First-principles data

| Crystal | Space group | System | expt. | Functional | Remark | Result |
|---|---|---|---|---|---|---|
| C4H3RuO4P | Cc | - | - | r2SCAN+D3(BJ) | - | cell volume per atom 14.2 Å3/atom |
| CrFe3Te4 | P-43m | - | - | MACE-MPA-0 (machine-learned potential) | - | Hill-averaged shear modulus GH 13.07 GPa; VRH-averaged elastic modulus E 27.67 GPa; elastic constant C11 20.37 GPa; elastic constant C12 5.48 GPa; elastic constant C44 19.05 GPa; ν (Hill average) 0.058 |
| ZrNbSe3Te | Pm | +1.5% biaxial strain in the (001) plane | - | r2SCAN+rVV10 | - | longest Te–X distance (X = first-shell neighbor) 2.902 angstrom; out-of-plane strain ε⊥ for the (001) orientation -0.765 % |
| La2CuO4 | Cmce | -1.5% uniaxial strain along [010] | unstrained La2CuO4 (Cmce): volume = 13.58 Å³/atom (diffraction) | GGA-PBEsol | - | cell volume per atom 13.3 Å3/atom |
| CoAgNi5 | R3m | on the lattice of CoAgCu5 | - | r²SCAN | - | DOS within ~0.2 eV of EF 0.969 states/eV per atom; spin polarization ratio near the Fermi energy -70.01 %; largest atomic spin magnetic moment 2.043 μB |
| NiMoF6 | R-3 | - | - | SOGGA | - | total magnetic moment per atom 0.00 Bohr magnetons per atom |
| RuTe5 | Cmmm | - | - | HSE | doubtful: it includes the strain energy of another functional's geometry | heat of formation 0.01 eV/atom |
| Pt4Zn3Al | I4/mmm | - | - | SevenNet-0 (machine-learned potential) | - | incompressibility 171 GPa |
| ordered AlP0.4As0.6 | I-4m2 | - | - | HLE17 | - | optical transition energy (median) 5.320 eV |
| BeCdZn2TeSe3 | Pm | - | - | SevenNet-0 (machine-learned potential) | - | heat of formation -0.59 eV/atom |
| NiIn2O4 spinel | - | spins alternating (001) planes | - | MVS | - | calculated Eg 0.00 eV |
| Sc4Pd3 | R-3m | - | - | r²SCAN | - | elastic constant C33 130.6 GPa; elastic constant C44 45.79 GPa; ν (Hill average) 0.337; longitudinal sound velocity vl (polycrystalline) 4.890 km/s; polycrystalline transverse sound velocity 2.426 km/s; Debye temperature ΘD from the average sound velocity 300.0 K |
| CuPdN2 | I-42d | - | - | GGA-PBEsol | - | heat of formation 0.89 eV/atom |
| Cs2InH5 | P4/mmm | - | - | GGA-PBEsol | - | elastic constant C13 10.23 GPa; elastic constant C33 49.98 GPa; elastic constant C44 16.11 GPa; ν (Hill average) 0.203; longitudinal sound velocity vl (polycrystalline) 2.985 km/s; polycrystalline transverse sound velocity 1.822 km/s |
| AgCu4Sn | F-43m | - | - | GGA-PBEsol | - | DOS within ~0.2 eV of EF 0.386 states/eV per atom |
| ordered SnReS0.5Te3.5 | P3m1 | - | - | HSE | - | DOS within ~0.4 eV of EF 0.436 states/eV per atom |